DFT results

Formula & Symmetry & System & Theory & Remark & Result & expt. \\
\hline
RuGa & Pm-3m & in the RuSi lattice & DFT (PBEsol) & - & bulk elastic modulus 332 GPa & - \\
Ga2PSb & Ima2 & - & DFT-LDA & doubtful: it includes the strain energy of another functional's geometry & heat of formation -0.2 eV per atom & - \\
GaP & - & - & PBE+D3(BJ) & - & volume per atom 20 Å³/atom & volume 20.24 Å³/atom (diffraction) \\
ZrSiC2 & R3m & - & BLYP & - & heat of formation -0.1 eV per atom & - \\
B4 MgO & - & - & DFT (PBE) & - & calculated bandgap energy 3.1 eV & MgO (rock salt, Fm-3m): band gap 7.7 eV \\
CuCl2 & - & 2D slab, strained +2% along both in-plane axes & DFT (r2SCAN) & - & calculated bandgap energy 0.9 eV & - \\
ordered Sn0.5Ge0.5Se & - & 2D slab, -1% uniaxial strain along the shortest lattice vector & rev-vdW-DF2 & doubtful & EA 3.9 eV & - \\
La5N4Sb & C2/m & (010) in-plane biaxial strain of -0.5% & DFT (PBEsol) & - & volume per atom 22 Å³/atom & - \\
PdAuAg6 & P4/mmm & - & SevenNet-0 (machine-learned potential) & - & volume per atom 18 Å³/atom & - \\
ε-Fe3N & - & (11-20) in-plane biaxial strain of +2% & DFT (PBEsol) & - & electronic DOS in a window of about ±0.2 eV centered on the Fermi energy 0.865 states/eV per atom; spin polarization around the Fermi energy -39.54 %; largest atomic spin magnetic moment 2.050 μB; mean in-plane stress σ_∥ (positive = tensile) 6.800 GPa & unstrained Fe3N (P6322): ordered moment 2.2 μB (powder, for Fe, 4.2 K, time-of-flight neutron diffraction) \\
AuBi3 & P4/mmm & - & DFT (PBE) & - & volume per atom 32 Å³/atom & - \\
cubic Ag2O & Pn-3m & - & MACE-MPA-0 (machine-learned potential) & - & Hill-averaged shear modulus G_H 3.51 GPa; isotropic Young's modulus in the Voigt–Reuss–Hill (VRH) scheme 10.34 GPa; stiffness matrix element C11 65.05 GPa; stiffness matrix element C12 58.58 GPa; stiffness matrix element C44 3.71 GPa; isotropic Poisson ratio (VRH) 0.472 & - \\
Ba2ZrTiO6 & P4/mmm & - & DFT (PBE) & - & m_h* (harmonic average over directions) 1.258 mₑ & - \\
MgPd & Pm-3m & in the MgAg lattice & CHGNet 0.3.0 (machine-learned potential) & without LO-TO splitting & highest phonon wavenumber at q = 0 (without LO–TO splitting) 125 cm-1 & - \\
hexagonal close-packed Tc & - & pressure: 20 GPa & DFT (PBEsol) & - & electronic DOS in a window of about ±0.2 eV centered on the Fermi energy 0.930 states/eV per atom; mean Fermi speed 5.800 10⁵ m/s; m.p. 3272 K & Tc (hcp, P63/mmc) at ambient pressure: melting point 2140 °C \\
Gd2EuO3 & Imm2 & - & DFT (PBE) & - & heat of formation -2.7 eV per atom & - \\
KLi2AuO2 & Ama2 & - & vdW-DF-C09 & - & calculated bandgap energy 1.3 eV & - \\
Cu2NiSn & Amm2 & (001) in-plane biaxial strain of +1% & DFT (PBEsol) & - & a-axis length 4.295 Å; unit-cell parameter b 5.484 Å; c-axis length 9.113 Å; density 9.423 g cm⁻³; ⟨d_NN⟩ 2.562 Å; smallest first-neighbour distance of copper 2.506 Å & - \\
CdZn2O3 & P6_3mc & - & PET-OMAD-S (machine-learned potential) & without LO-TO splitting & highest phonon wavenumber at q = 0 (without LO–TO splitting) 563 cm-1 & - \\
wurtzite ZnS & P6_3mc & -1% uniaxial strain parallel to [11-20] & DFT (PBEsol) & - & E(ε) − E(0) 0.630 meV/atom; axial stress under uniaxial loading (tensile positive) -0.949 GPa & - \\
WReS2Te2 & Pm & - & DFT (PBEsol) & - & electronic DOS in a window of about ±0.4 eV centered on the Fermi energy 0.205 states/eV per atom & - \\
CsAgO & I4/mmm & started as I4/mmm & DFT (PBE) & - & a-axis length 10.42 Å; c-axis length 6.298 Å; density 4.991 g cm⁻³; ⟨d_NN⟩ 2.393 Å; smallest separation between any silver atom and another atom 2.071 Å & a = 10.243, c = 6.168 Å (diffraction); CsAgO (KAgO type, I-4): density 5.1 g/cm³ (directly measured density) \\
orthorhombic GeS & Pnma & - & HSE06@PBE & - & calculated bandgap energy 1.7 eV & band gap 1.8 eV (300 K) \\
GeCSe4 & Cc & - & HSE06@PBE & - & calculated lowest direct band-gap energy E_dir 2.004 eV & - \\